compound; symmetry; system; method; remark; formation enthalpy [eV/atom]; measured
intermetallic HfMn6Ga6; P6/mmm; -; r2SCAN; doubtful: it includes the strain energy of another functional's geometry; -0.13; -
copper cadmium silicide (CuCdSi); Fmmm; -; AM05; doubtful: it includes the strain energy of another functional's geometry; 0.15; -
ordered AgCl0.25I0.75; P3m1; -; PBE+D3(BJ); -; -0.39; -
C3Sn; R3m; -; PBEsol; doubtful: it includes the strain energy of another functional's geometry; 1.50; -
SiHfCN; P4/mmm; -; PBE; doubtful; -0.23; -
tantalum molybdenum nitride (TaMoN2); P-6m2; -; PET-OMat-S (machine-learned potential); -; -0.63; -
SnCSi14; P-42m; -; PBEsol; -; 0.10; -
NbReS3Te; P3m1; -; LDA; -; -0.75; -
cesium thallium tin chloride (CsTlSn2Cl6); P4/mmm; -; PET-OMat-S (machine-learned potential); -; -1.39; -
TiVFe2; P4/mmm; -; LAK; doubtful: it includes the strain energy of another functional's geometry; 0.12; -
cubic perovskite lead titanium oxide; -; -; PBE; -; -2.25; PbTiO3 (P4mm): formation enthalpy = -1195 kJ/mol (298 K)
ruthenium platinum oxide (RuPtO4); Cmmm; -; PBEsol; -; -0.87; -
ReMoO6; P6/mmm; -; PBEsol; doubtful; -1.79; -
ordered GeTe0.5Se0.5; Pmc2_1; -; PET-OMAD-S (machine-learned potential); doubtful: it includes the strain energy of another functional's geometry; -0.12; -
strontium magnesium cobalt oxide (Sr3MgCoO6); R-3c; spins ferromagnetic; PBEsol; -; -2.44; -
ordered Ga0.5Al0.5As0.5Sb0.5; P3m1; -; PET-OMat-S (machine-learned potential); -; -0.25; -
InGa2AlO6; R3; -; r2SCAN; -; -2.32; -
β-magnesium silicide; -; -; PBEsol; -; -0.16; formation enthalpy = -67 kJ/mol
barium lead zirconium oxide (BaPbZr2O6); Amm2; -; PBE; doubtful: it includes the strain energy of another functional's geometry; -2.94; -
Ti4IrPd3; P4/mmm; -; MACE-MPA-0 (machine-learned potential); -; -0.59; -
MoTaS4; P-6m2; -; LDA; doubtful: it includes the strain energy of another functional's geometry; -1.14; -
InSc2N3; P-3m1; -; PBE; -; -1.20; -
bismuth antimonide (BiSb); P6_3mc; -; PBE+D4; -; 0.22; -
mercury tin sulfide (HgSnS2); P-6m2; -; PBE; doubtful: it includes the strain energy of another functional's geometry; -0.13; -
TiSnS3Se; P3m1; -; PBE+D3(BJ); -; -0.89; -
Ga4B2N3As3; Cm; -; PBEsol; -; -0.02; -
tungsten vanadium sulfide (W3VS8); Pmm2; -; PBE; doubtful: it includes the strain energy of another functional's geometry; -0.87; -
indium gallium aluminum antimonide (InGaAlSb3); Cm; started as Cm (form 2); LAK; doubtful: it includes the strain energy of another functional's geometry; -0.26; -
ordered Hf0.125Ti0.875Si; Cm; -; PBE; doubtful: it includes the strain energy of another functional's geometry; -0.77; -
SnIn2GeO6; R3; -; MS2; doubtful: it includes the strain energy of another functional's geometry; -1.57; -
tantalum tungsten selenide (TaWSe4); P-6m2; -; PBEsol; doubtful: it includes the strain energy of another functional's geometry; -0.70; -
Sr2OCl2; Cmmm; -; PBE; -; -2.46; -